Computed values

rhombohedral RhScH6 (R-3m) | GGA-PBEsol | density of states within about 0.2 eV of the Fermi level: 0.049 states/eV per atom | shear modulus (Hill average): 43.86 GPa | Young's modulus (Hill average): 113.9 GPa | elastic constant C11: 171.3 GPa | elastic constant C12: 57.08 GPa | elastic constant C13: 60.41 GPa
trigonal SnHf2S3Te3 (P3m1) | rVV10 | elastic constant C33: 39.22 GPa | elastic constant C44: 5.56 GPa | Poisson's ratio (Hill average): 0.310
CaTeO4 (P2/c) | r²SCAN | volume: 13.2 Å³/atom; vs measured: CaTeO4 (Pna21): volume = 16.87 Å³/atom (293 K, diffraction)
cubic ordered Cd0.75Zn0.25S (P-43m), at 6 GPa | r²SCAN | volume: 22.1 Å³/atom
monoclinic MnCd2I5Cl (Cm), +3% uniaxial strain along [100], other dimensions held | DFT-LDA | largest spin moment on one atom: 4.516 μB | energy relative to the unstrained cell: 5.036 meV/atom | uniaxial stress, positive in tension: 1.734 GPa
KCu2SbSe4 (I-42m) | HSE | lowest optical phonon at the zone centre (negative if imaginary): 27.69 cm⁻¹
rhombohedral Zn3Hg2SSe4 (R3m), +2.4% biaxial strain in the (11-20) plane | Stillinger-Weber (force field) (remark: without LO-TO splitting) | highest zone-center phonon frequency: 399 cm-1
hexagonal SnCuLa3Se7 (P6_3) | r²SCAN | volume: 26.7 Å³/atom